DFT results

* TiTaAl2 in Pmmm: DFT (PBE) density of states within about 0.4 eV of the Fermi level 0.633 states/eV per atom
* t-HfO₂: vdW-DF-cx volume 11 Å³ per atom [experiment: HfO2 (P21/c): volume 11.53 Å³/atom (diffraction)]
* Hf2ZrTiO8 in P-42m, Ta substituting for Zr, 1 in 4: DFT (PBE) (remark: doubtful: it includes the strain energy of another functional's geometry) substitution energy 3.0 eV
* HgCd₄MgSe₃S₃ in Cm: AM05 hole mass (harmonic mean over directions) 0.277 m_e, energy of mixing from MgCd4HgSe6 and MgCd4HgS6 in the Cm structure 7.463 meV/atom
* SnSi in F-43m: DFT (r2SCAN) bulk modulus 64 GPa
* NiPd₂PtSi₂ in P-4m2, Al_Pt, substituted fraction x = 1/4: DFT (PBEsol) substitution energy 1.5 eV
* ReMoS₂Te₂ in Imm2, (110)-oriented surface, d_slab = 5.0 Å: RPBE (remark: doubtful: it includes the strain energy of another functional's geometry) surface energy 0.3 J/m²
* GaInPSb in R3m, Cd_Ga, substituted fraction x = 1/7: DFT (LDA) density of states within about 0.4 eV of the Fermi level 0.162 states/eV per atom
* Ge₃SSeTe in P3m1, Al_Ge (next to 3 S and 3 Se), substituted fraction x = 1/12: MACE-MPA-0 (machine-learned potential) (remark: doubtful: it relaxed to a cell whose proportions differ from the given one's by over 8%) substitution energy -1.1 eV
* In2GaAlP4 in Cm, (010) surface, 6.0 Å film: DFT (PBEsol) surface energy 0.8 J/m²
* monoclinic CuF2 in P21/c, (010) surface, 11.6 Å film: DFT (PBE) work function 7.2 eV
* fcc Ir in Fm-3m, (111) surface, 4.5 Å film: DFT (LDA) (remark: doubtful: it includes the strain energy of another functional's geometry) surface energy 2.9 J/m²